DFT results

According to DFT-PBEsol, AlB2N2As in Cm (in the AlB2N2P lattice) has a calculated minimum direct band gap of 1.260 eV.
At the PET-OMAD-S (machine-learned potential) level, silver indium tin antimonide (Ag3In3SnSb) in Pm (biaxially strained by +2.4% in the (010) plane) shows a ΔE vs. the undeformed cell of 3.055 meV per atom and a mean in-plane stress σ_∥ (positive = tensile) of 0.791 GPa.
At the rev-vdW-DF2 level, tantalum(IV) carbide (TaC) in P3m1 (under 4 GPa) shows a density of states within about 0.4 eV of the Fermi energy of 0.400 states/eV per atom.
According to DFT-HSE06, BP2N in Pmm2 has a calculated band-gap energy of 0.00 eV.
At the r²SCAN+D3(BJ) level, Al4PAs3 in Pmm2 (+3% biaxial strain in the (001) plane) shows a CBM effective mass of 0.35 m₀.
At the PBE+D3 level, Na4I3Cl in Pm-3m (remark: doubtful: it includes the strain energy of another functional's geometry) shows a formation enthalpy of -1.64 eV/atom.
At the SevenNet-l3i5 (machine-learned potential) level, YCu4Al8 intermetallic in I4/mmm (biaxially strained by +2% in the (100) plane) shows a ΔE vs. the undeformed cell of 5.920 meV per atom and a mean in-plane stress σ_∥ (positive = tensile) of 3.014 GPa.
At the PW91 level, Ga4N3As in P3m1 shows a density of states within about 0.2 eV of the Fermi energy of 0.129 states/eV per atom.
At the GW (G0W0@PBEsol) level, gallium aluminum nitride (GaAlN2) in P3m1 (ε_biax = +1% in the (0001) plane, all other strains zero) shows a calculated band-gap energy of 4.16 eV.
At the MACE-MPA-0 (machine-learned potential) level, B2Al3AsSb4 in Imm2 (remark: without LO-TO splitting) shows an ω_max(Γ) of 411 cm⁻¹.
At the PET-MAD-S 1.6+D3(BJ) (machine-learned potential) level, CdZnF4 in Cmmm (at 9 GPa) shows a volume per atom of 12.3 Å³/atom.
According to MACE-MPA-0 (machine-learned potential), GeSiCSn in Pmn21 (+2% uniaxial strain along [001], other dimensions held) has a ΔE vs. the undeformed cell of 2.844 meV per atom and a uniaxial stress (tension positive) of 2.395 GPa.
At the MACE-MPA-0 (machine-learned potential) level, MgZnSi2O6 in R3 (remark: without LO-TO splitting) shows an ω_max(Γ) of 750 cm⁻¹.
At the DFT (LDA) level, B1 indium monoantimonide (biaxially strained by +0.5% in the (001) plane) (remark: without LO-TO splitting) shows an ω_max(Γ) of 113 cm⁻¹. Experimentally, unstrained InSb (zinc blende, F-43m) has a highest zone-centre phonon of 180 cm⁻¹ (Raman spectroscopy).
At the DFT (LDA) level, a 2D slab of SbVSe4 (uniaxial ΔL/L_0 = -0.8% along the in-plane direction orthogonal to a shortest lattice vector) shows a work function of 5.33 eV.
According to DFT-PBE, Ni3Sn4 in C2/m (at 1.5 GPa) has a calculated band-gap energy of 0.00 eV. Experimentally, Ni3Sn4 (C2/m) at ambient pressure has a band gap of 0 eV (metallic, no gap).
According to DFT-PBEsol, Al5BN6 in R3 (+1% biaxial strain in the (0001) plane) has a length of lattice vector a of 5.297 angstrom, a lattice constant c of 14.43 angstrom, a theoretical density of 3.266 g/cm^3, a mean nearest-neighbour (NN) spacing of 1.767 angstrom, a minimum first-shell distance around Al of 1.836 angstrom and a first-shell Al bond distance (max.) of 1.957 angstrom.
According to PET-MAD-S 1.6 (machine-learned potential), BaSrHfTiO6 in Pmm2 (biaxially strained by -3% in the (001) plane) has a volume per atom of 13.0 Å³/atom.
According to DFT-PBEsol, ilmenite-type MnSnO3 in R-3 has a highest spin moment of any atom of 4.407 μ_B.
At the DFT (LDA) level, W3NbS4Te4 in P3m1 (remark: doubtful: it includes the strain energy of another functional's geometry) shows a formation enthalpy of -0.61 eV/atom.
At the DFT-PBEsol level, K2TaNbO6 in P4/mmm (+1.2% shear strain between [100] and [001]) shows a lowest zone-centre optic mode frequency (negative when imaginary) of -172.2 cm⁻¹, an average ε_∞ of 6.021 and a static refractive index n(0) averaged over directions of 2.454. Experiment gives KTa0.5Nb0.5O3 (alloy) a refractive index of 2.275 (film, at 488 nm).
According to DFT-r2SCAN, Cd5Se4Te in I-4m2 has a CBM effective mass of 0.08 m₀.
According to DFT-PBE, Ca4CSeI2 in C2/m has a theoretical density of 3.738 g/cm^3, a mean nearest-neighbour (NN) spacing of 2.780 angstrom, a length of lattice vector a of 15.05 angstrom, a lattice parameter b of 4.100 angstrom, a lattice constant c of 7.388 angstrom and a β angle of the conventional unit cell of 100.1 degrees.
At the DFT-r2SCAN level, antifluorite dilithium oxide (ε_biax = +3.6% in the (110) plane, all other strains zero) (remark: doubtful; without LO-TO splitting) shows an ω_max(Γ) of 459 cm⁻¹. As measured, unstrained Li2O (antifluorite, Fm-3m) has a highest zone-centre phonon of 520 cm⁻¹ (powder, Raman spectroscopy).